Calculated properties

Task: estimate the r2SCAN result for orthorhombic Ni2RhB in Cmcm, #63.
Answer: width of the photon-energy range with hyperbolic dispersion 0.00 eV and interband ε_2 averaged over 800–2500 nm 67

Task: estimate the r2SCAN+rVV10 result for CsTl2AtF2 in P21/m.
Answer: average atomic basin volume of cesium from Bader analysis 34.9 Å³, average atomic basin volume of thallium from Bader analysis 31.6 Å³, average atomic basin volume of astatine from Bader analysis 54.5 Å³ and average atomic basin volume of fluorine from Bader analysis 15.6 Å³

Task: estimate the r2SCAN result for orthorhombic CsRb2F3 in Immm, #71.
Answer: average atomic basin volume of cesium from Bader analysis 35.1 Å³, average atomic basin volume of rubidium from Bader analysis 26.8 Å³ and average atomic basin volume of fluorine from Bader analysis 18.3 Å³

Task: estimate the r2SCAN result for LiTi2CoIr2Al2 in P-4m2.
Answer: V_zz(Li) 0.00 ×10²¹ V/m², V_zz(Ti) -1.59 ×10²¹ V/m², η of the EFG at Ti 0.98, magnitude of e²qQ/h at the Ti site 9.48 MHz, position of the highest-frequency peak in the titanium NQR spectrum 1.82 MHz and V_zz(Co) 0.07 ×10²¹ V/m²

Task: estimate the r2SCAN+rVV10 result for monoclinic C4H6NO5Rh in P21/c, #14.
Answer: mean Bader charge on nitrogen atoms 0.27 e, mean Bader charge on hydrogen atoms 0.08 e, mean Bader charge on rhodium atoms 1.16 e, mean Bader charge on carbon atoms 0.80 e and mean Bader charge on oxygen atoms -1.02 e

Q: What does r2SCAN+rVV10 give for trigonal Ag2PtI6 in P-31m, #162?
A: The m*_DOS (electrons) is 4.6 m_0, the CB effective density of states at 300 K is 2.5e+20 per cm³, the energy offset of the second conduction band from the first is 0.00 eV, the hole effective mass is 2.1 m_0, the hole density-of-states effective mass is 7.0 m_0 and the valence-band effective DOS at 300 K is 4.7e+20 per cm³.

Q: What does r2SCAN give for cubic Cu4InGa in F-43m, #216?
A: The reflectance (λ = 450 nm) is 67 %, the reflectance (λ = 550 nm) is 66 %, the reflectance (λ = 633 nm) is 72 % and the reflectance (λ = 650 nm) is 74 %.

Q: What does r2SCAN+rVV10 give for monoclinic CuRhF5 in C2/c, #15?
A: The first-order pressure coefficient of the electronic gap is -51.6 meV/GPa, the theoretical dE_g/d ln V is 1.22 eV, the theoretical rate of change of the minimum vertical gap with the natural logarithm of volume is 1.20 eV, the d ln M/d ln V is 0.08 and the bulk modulus is 23.7 GPa.

Q: What does r2SCAN give for hexagonal Zr5Ge3O in P63/mcm, #193?
A: The bare conduction-electron plasma energy E_p is 3.02 eV, the minimum unscreened ħω_p over polarizations is 2.41 eV, the lowest bulk plasmon energy is 17.47 eV, the fraction of incident sunlight absorbed by an opaque specimen is 49 %, the T_lum (film thickness 10 nm) is 27 % and the width of the photon-energy range with hyperbolic dispersion is 0.00 eV.

Q: What does r2SCAN give for CaLaCo in P-3m1?
A: The V_zz(Co) is 4.98 ×10²¹ V/m², the η of the EFG at Co is 0.00, the magnitude of e²qQ/h at the Co site is 50.6 MHz and the position of the highest-frequency peak in the cobalt NQR spectrum is 10.8 MHz.

Q: What does r2SCAN give for monoclinic MoAs2 in C2/m, #12?
A: The V/N is 17.0 Å^3/atom.
Experimentally, MoAs2 (C2) has a volume of 16.77 Å³/atom (diffraction).

Task: estimate the r2SCAN+rVV10 result for triclinic C12H10Cl2CuN2O5 in P-1, #2.
Answer: theoretical E_g^dir 1.70 eV

Q: What does r2SCAN give for rhombohedral ScMg3In in R3m, #160?
A: The ε″ (interband, 3 eV) is 17 and the ε″ (interband, 5 eV) is 3.3.

Q: What does r2SCAN+rVV10 give for rhombohedral Cs4LaAc3S8 in R-3m, #166?
A: The 5p-projected electron count per Cs site in the occupied bands is 5.9, the band center ε_5p − E_VBM of occupied Cs states is -7.44 eV, the 5d-projected electron count per La site in the occupied bands is 1.7, the 4f-projected electron count per La site in the occupied bands is 0.2, the band center ε_4f − E_VBM of occupied La states is -0.42 eV and the 6d-projected electron count per Ac site in the occupied bands is 1.7.

Task: estimate the r2SCAN+rVV10 result for C6H10N4O6 in C2/c.
Answer: shortest H–N bond length 1.04 angstrom, shortest C–H bond length 1.08 angstrom, shortest O–N bond length 1.23 angstrom and NN C–C separation 1.38 angstrom

Task: estimate the r2SCAN+U result for Co3O4 in Fd-3m.
Answer: first-order pressure coefficient of the electronic gap 0.2 meV/GPa, theoretical dE_g/d ln V -0.04 eV, theoretical rate of change of the minimum vertical gap with the natural logarithm of volume -0.37 eV, d ln M/d ln V 1.49 and bulk modulus 220 GPa
In experiments on Co3O4 (Fd-3m), the bulk modulus is 190.5 GPa (polycrystal, 295 K, resonant ultrasound spectroscopy).